DFT results

## Sr2CuN2O8 in C2/m
PBEsol results
maximum site-projected spin moment: 0.539 Bohr magnetons
median optical transition energy E_med: 8.649 eV

## InMnGaH6 in P312
TASK results
maximum site-projected spin moment: 1.726 Bohr magnetons

## thortveitite-type cobalt pyrophosphate
MS0 results
maximum site-projected spin moment: 2.760 Bohr magnetons

## Li3CeSb2 in P-3m1
HSE06 results
maximum site-projected spin moment: 0.988 Bohr magnetons

## RhCuF6 in C2/m, C2/m order with 33% unlike pairs
r2SCAN results
maximum site-projected spin moment: 1.035 Bohr magnetons

## Ba2MnO4 in No. 139
BEEF-vdW results
maximum site-projected spin moment: 2.623 Bohr magnetons

## K2MnGeF6 in No. 148, FM configuration
HSE06 results
maximum site-projected spin moment: 4.625 Bohr magnetons

## manganese(II) fluoride in No. 125
HSE06+SOC results
maximum site-projected spin moment: 4.667 Bohr magnetons
magnitude of the largest atomic orbital magnetic moment: 0.000 Bohr magnetons
measured: MnF2 (rutile, P42/mnm): ordered moment = 5 μB (for Mn)

## GdCdAsO in No. 129
LC-ωPBE results
maximum site-projected spin moment: 6.812 Bohr magnetons

## NaAgRuCl6 in No. 149
r2SCAN results
maximum site-projected spin moment: 1.295 Bohr magnetons

## CaMnSb2 in No. 129, under biaxial strain of +1.5% in the (001) plane
HSE06 results
maximum site-projected spin moment: 4.300 Bohr magnetons

## Ca2MnI6 in No. 162, pressure: 1 GPa
rMGGAC results
maximum site-projected spin moment: 4.548 Bohr magnetons

## CsK2Cr3Te6 in C2/m, spins ferromagnetic
optPBE-vdW results
maximum site-projected spin moment: 3.117 Bohr magnetons

## RbCoBiCl6 in No. 149, in the ferromagnetic phase
vdW-DF results
remark: doubtful: it relaxed to a cell whose proportions differ from the given one's by over 8%
maximum site-projected spin moment: 2.497 Bohr magnetons

## Ti3FeO6 in No. 36
r2SCAN results
maximum site-projected spin moment: 3.263 Bohr magnetons

## Y3TiAl2O9 in No. 164
HSE06 results
maximum site-projected spin moment: 0.753 Bohr magnetons

## Ca2LaRuO6 in No. 2
LDA results
maximum site-projected spin moment: 1.906 Bohr magnetons

## LuCoGaO4 in Cm, at 3 GPa
Hartree-Fock results
maximum site-projected spin moment: 2.790 Bohr magnetons

## BaCaMnO4 in No. 107, uniaxial [001] strain of +1.5%
PBEsol+U results
maximum site-projected spin moment: 2.964 Bohr magnetons

## Fe2Pt in No. 12
PBEsol results
maximum site-projected spin moment: 2.809 Bohr magnetons

## Mg2HgMnTe4 in No. 156
SCAN results
remark: not the ground state
maximum site-projected spin moment: 4.351 Bohr magnetons

## CrMnO3 in No. 33
r2SCAN results
maximum site-projected spin moment: 3.920 Bohr magnetons

## double perovskite Ba2MoNiO6 in No. 225
PBEsol+SOC results
remark: not the ground state
maximum site-projected spin moment: 1.558 Bohr magnetons
magnitude of the largest atomic orbital magnetic moment: 0.143 Bohr magnetons
measured: ordered moment = 2.04 μB (for Ni, neutron powder diffraction)

## InCrBF6 in No. 1, ↑↑↓
HSE06 results
maximum site-projected spin moment: 3.676 Bohr magnetons
magnetic energy difference ΔE vs. the FM-start calculation: -0.053 meV per Cr atom

## Ca2MnS3 in No. 12
vdW-DF results
maximum site-projected spin moment: 4.327 Bohr magnetons

## copper(II) hexafluorosilicate in No. 2, lattice parameters set to CuGeF6 values
PBEsol results
maximum site-projected spin moment: 0.754 Bohr magnetons

## BiCrCl6 in C2
AM05+U+SOC results
maximum site-projected spin moment: 3.085 Bohr magnetons
magnitude of the largest atomic orbital magnetic moment: 0.030 Bohr magnetons

## VSe in Cmcm, +3% uniaxial strain along [010], other dimensions held
PBEsol results
maximum site-projected spin moment: 2.058 Bohr magnetons
energy relative to the unstrained structure: 4.416 meV atom⁻¹
uniaxial stress (tension positive): 3.005 GPa

## Rh2MnIn in No. 123, 120° spin spiral
WC results
maximum site-projected spin moment: 3.759 Bohr magnetons
energy difference ΔE with respect to the FM-initialised solution: 34.28 meV per Mn atom

## MnCoF6 in No. 148
r2SCAN results
maximum site-projected spin moment: 2.768 Bohr magnetons

## Fe3N8 in No. 166, FM configuration
HSE06 results
maximum site-projected spin moment: 1.037 Bohr magnetons

## lanthanum ferrite in No. 74
vdW-DF-C09 results
maximum site-projected spin moment: 3.584 Bohr magnetons
measured: LaFeO3 (orthorhombic perovskite, Pnma): ordered moment = 3.9 μB (for Fe)